DFT (PBE) predicts that trigonal AlGaAsSb (space group P3m1) has a formation enthalpy of -0.27 eV per atom.

PET-OMat-S (machine-learned potential) gives L12-ordered Pd3Ni a formation enthalpy of 0.02 eV per atom.

DFT (PBEsol) predicts that InGaAsBi (space group Cm) has a formation enthalpy of -0.05 eV per atom.

DFT (PBEsol) predicts that CoNiSbI (space group P3m1) has a formation enthalpy of 0.00 eV per atom.

rSCAN gives trigonal AgNi2Co3 (space group P-3m1) (remark: doubtful: it includes the strain energy of another functional's geometry) a formation enthalpy of 0.16 eV per atom.

vdW-DF-C09 predicts that orthorhombic SrRuO3 (monostrontium ruthenate) (space group Cmcm) has a formation enthalpy of -2.12 eV per atom.

DFT (PBE) predicts that rhombohedral NiRuGe4 (space group R-3m) (remark: doubtful: it includes the strain energy of another functional's geometry) has a formation enthalpy of -0.08 eV per atom.

r2SCAN meta-GGA predicts that trigonal AsGa3N4 (space group P3m1) has a formation enthalpy of -0.14 eV per atom.

PET-OMat-S (machine-learned potential) gives orthorhombic AlGaIn2Sb4 (space group Fmm2) a formation enthalpy of -0.12 eV per atom.

DFT (PBEsol) predicts that tetragonal SnHfPb2O6 (space group P4/mmm) has a formation enthalpy of -2.09 eV per atom.

DFT (PBEsol) gives CuInSn2P4 (space group I-4) a formation enthalpy of -0.12 eV per atom.

DFT (PBE) gives rhombohedral Cd5S4Se (space group R3m) a formation enthalpy of -0.63 eV per atom.

DFT (PBEsol) gives tetragonal InBaKP2 (space group P-4m2) a formation enthalpy of -0.27 eV per atom.

r2SCAN meta-GGA gives rhombohedral WLi6O6 (space group R-3) a formation enthalpy of -2.26 eV per atom.

DFT (PBEsol) gives tetragonal Ni6SbTe2 (space group I4mm) a formation enthalpy of -0.21 eV per atom.

r2SCAN meta-GGA gives RuNiAl2 (space group P21) (remark: doubtful: it includes the strain energy of another functional's geometry) a formation enthalpy of -0.57 eV per atom.

DFT (PBEsol) gives ReSeTe (space group R3m) (remark: doubtful: it includes the strain energy of another functional's geometry) a formation enthalpy of 0.18 eV per atom.

SCAN predicts that tetragonal RhPbSrO4 (space group I4mm) (remark: doubtful: it includes the strain energy of another functional's geometry) has a formation enthalpy of -1.67 eV per atom.

BLYP predicts that orthorhombic MoThB4 (space group Cmmm) (remark: doubtful: it includes the strain energy of another functional's geometry) has a formation enthalpy of -0.47 eV per atom.

r2SCAN meta-GGA gives NbSiC2 (space group P3m1) (remark: doubtful: it includes the strain energy of another functional's geometry) a formation enthalpy of -0.08 eV per atom.

DFT (PBEsol) gives hexagonal PbLiMg10 (space group P-62m) a formation enthalpy of -0.03 eV per atom.

PBE+D3(BJ) predicts that hexagonal W3NbS8 (space group P-6m2) has a formation enthalpy of -0.99 eV per atom.

r2SCAN meta-GGA gives cubic HgCs2Se (space group Fm-3m) a formation enthalpy of -0.94 eV per atom.

As measured, RuTe2 (Pa-3) has a formation enthalpy of -121.1 kJ/mol, or -0.4184 eV/atom (powder, 298.15 K, Knudsen effusion mass spectrometry at 860-1030 K). PBE+SOC gives cubic ruthenium ditelluride (remark: doubtful: it includes the strain energy of another functional's geometry) a formation enthalpy of -0.29 eV per atom.

DFT (PBE) predicts that monoclinic Ni2Co3Si10 (space group C2/m) (remark: doubtful: it includes the strain energy of another functional's geometry) has a formation enthalpy of -0.42 eV per atom.

r2SCAN+SOC gives trigonal Pb3Ge13 (space group P3m1) (remark: doubtful: it includes the strain energy of another functional's geometry) a formation enthalpy of 0.17 eV per atom.

DFT (PBEsol) predicts that InGaN2 (space group P3m1) has a formation enthalpy of -0.22 eV per atom.

DFT (PBEsol) predicts that cubic Zr3HfN4 (space group Pm-3m) has a formation enthalpy of -1.92 eV per atom.

DFT (PBE) gives rhombohedral Al12Pd12PtV (space group R-3) a formation enthalpy of -0.85 eV per atom.

Experimentally, PtO (P42/mmc) has a formation enthalpy of -71.18 kJ/mol, or -0.3689 eV/atom (298 K). SCAN predicts that PtO (space group P42/mmc) has a formation enthalpy of -0.43 eV per atom.

rev-vdW-DF2 gives orthorhombic SnSiC2 (space group Pmm2) a formation enthalpy of 0.70 eV per atom.

PET-OMat-S (machine-learned potential) predicts that monoclinic PbLi2GeS4 (space group C2/m) has a formation enthalpy of -0.65 eV per atom.